HSE06 run on tetragonal ordered In0.6Al0.4As0.2Sb0.8 (No. 119) finished: cell volume per atom = 31 Å³ per atom
PBEsol run on monoclinic ordered Mg0.5Hg4.5BeS3Te3 (No. 8) finished: cell volume per atom = 27 Å³ per atom
PET-OMAD-S (machine-learned potential) run on monoclinic W5Ag2 (No. 12) finished: cell volume per atom = 16 Å³ per atom
r2SCAN run on VMnCo6 (Amm2) finished: cell volume per atom = 10 Å³ per atom
MEAM (force field) run on monoclinic Fe5MnCoNi5 (No. 8) finished: cell volume per atom = 12 Å³ per atom
MACE-MPA-0 (machine-learned potential) run on Co3Pt5 (P4/mmm) finished: cell volume per atom = 14 Å³ per atom
SevenNet-l3i5 (machine-learned potential) run on CsAg2Cl3 (Cmcm) finished: cell volume per atom = 34 Å³ per atom
SevenNet-0 (machine-learned potential) run on monoclinic Cs2SrSn2Se4 (No. 12) finished: cell volume per atom = 37 Å³ per atom
SOGGA11 run on monoclinic InGa2Al2BAs6 (No. 8) finished: cell volume per atom = 22 Å³ per atom
PBEsol run on orthorhombic TaMoRuCo5 (No. 38) finished: cell volume per atom = 12 Å³ per atom
MACE-MPA-0 (machine-learned potential) run on tetragonal Cs4RuO4 (No. 87) (remark: not the ground state) finished: cell volume per atom = 25 Å³ per atom
PBEsol run on tetragonal HfNiAl5 (No. 123) finished: cell volume per atom = 16 Å³ per atom
PBEsol run on tetragonal ordered Y2Sn0.5Si0.5S (No. 119) finished: cell volume per atom = 24 Å³ per atom
PBEsol run on CoNi4Si10 (I4/m) finished: cell volume per atom = 13 Å³ per atom
LAK run on tetragonal Sn2GeC (No. 115) finished: cell volume per atom = 23 Å³ per atom
PBEsol run on tetragonal YInAl2 (No. 123) finished: cell volume per atom = 20 Å³ per atom
PBEsol run on orthorhombic Zn2CdS3 (No. 36) finished: cell volume per atom = 21 Å³ per atom
CHGNet 0.3.0 (machine-learned potential) run on ZnO finished: cell volume per atom = 12 Å³ per atom [experiment: volume 11.90 Å³/atom (298 K, diffraction)]
PET-OMAD-S+D3(BJ) (machine-learned potential) run on monoclinic In2Al3GaTe5Se (No. 8) finished: cell volume per atom = 29 Å³ per atom
SevenNet-0 (machine-learned potential) run on monoclinic Ta4HfB6 (No. 10) finished: cell volume per atom = 11 Å³ per atom
PBEsol run on LiCdInSe3 (P1) finished: cell volume per atom = 26 Å³ per atom
r2SCAN run on Zr2TiNi (P4/mmm) finished: cell volume per atom = 18 Å³ per atom
PBEsol run on orthorhombic BaLaNO (No. 29) finished: cell volume per atom = 23 Å³ per atom
PBEsol run on monoclinic V5Se3S (No. 8) finished: cell volume per atom = 15 Å³ per atom